Simulation summary

Calculations on tetragonal chromium phosphide CrP in I4/mmm, #139 with PBEsol yield a density of states within about 0.4 eV of the Fermi level of 0.654 states/eV per atom and a largest spin moment on one atom of 2.136 μB.
With r²SCAN, we obtain for InGa2Al3Sb6 in Pm a hole mass (harmonic mean over directions) of 0.144 m_e.
Calculations on tetragonal ordered Li3OCl0.5Br0.5 in P4/mmm, #123 (+1.2% uniaxial strain along [001]) with LDA yield a volume of 11.5 Å³ per atom.
Calculations on monoclinic magnesium antimonide MgSb2 in P21/m, #11 with PET-OMat-S (machine-learned potential) yield an energy of formation of -0.06 eV per atom.
With rSCAN, we obtain for CuSiSb2 in P4/mmm a density of states within about 0.2 eV of the Fermi level of 0.476 states/eV per atom.
With PBEsol, we obtain for TiTa3NbC5 in R3m (-3% uniaxial strain along [0001], other dimensions held) a mean distance to the nearest neighbour of 2.180 Å, a shortest distance from Nb to its first shell of neighbours of 2.199 Å and a longest distance from Nb to its first shell of neighbours of 2.208 Å.
With PBE+D3(BJ), we obtain for trigonal vanadium selenide VSe2 in P-3m1, #164 (+1.5% biaxial strain in the (0001) plane) a density of states within about 0.4 eV of the Fermi level of 0.648 states/eV per atom, a largest spin moment on one atom of 0.538 μB, an energy relative to the unstrained cell of 3.153 meV/atom and a mean in-plane stress, positive in tension of 1.853 GPa.
With PBE+D3(BJ), we obtain for trigonal ordered PtS0.75Se1.25 in P3m1, #156 (-2.4% biaxial strain in the (0001) plane) a volume of 18.6 Å³ per atom.
With PBE, we obtain for orthorhombic lithium silver oxide LiAg3O2 in Ibam, #72 (-1% biaxial strain in the (001) plane) a volume of 14.3 Å³ per atom. Experiment gives unstrained LiAg3O2 (Ibam) a volume of 14.10 Å³/atom (diffraction).
Calculations on rhombohedral intermetallic FeCo6 in R-3m, #166 (+0.75% biaxial strain in the (0001) plane) with PET-OMat-S (machine-learned potential) yield an energy relative to the unstrained cell of 1.483 meV/atom and a mean in-plane stress, positive in tension of 2.837 GPa.
Calculations on L12 TaIr3 in Pm-3m (+2.25% biaxial strain in the (001) plane, other dimensions held) with vdW-DF-C09 yield a lowest optical phonon at the zone centre (negative if imaginary) of 107.0 cm⁻¹.
With PBEsol, we obtain for monoclinic thorium zirconium oxide ThZr2O6 in C2/m, #12 (on the lattice of ThTi2O6) a lowest optical phonon at the zone centre (negative if imaginary) of -112.9 cm⁻¹, a mean electronic relative permittivity of 4.712 and a long-wavelength refractive index (mean over directions) of 2.171.
Calculations on B1 AlN with r²SCAN (remark: doubtful) yield an energy relative to the zinc blende structure of 161.8 meV/atom.
With PBEsol, we obtain for monoclinic ordered InP0.75As0.25 in Cm, #8 (-0.5% biaxial strain in the (010) plane) a computed band gap of 0.32 eV.
With SCAN, we obtain for SiGa in I-4m2 a density of states within about 0.2 eV of the Fermi level of 0.409 states/eV per atom and a mean Fermi velocity of 11.98 10⁵ m/s.
Calculations on tetragonal intermetallic Zr2Ir in I4/mcm, #140 with r²SCAN yield a volume of 20.4 Å³ per atom.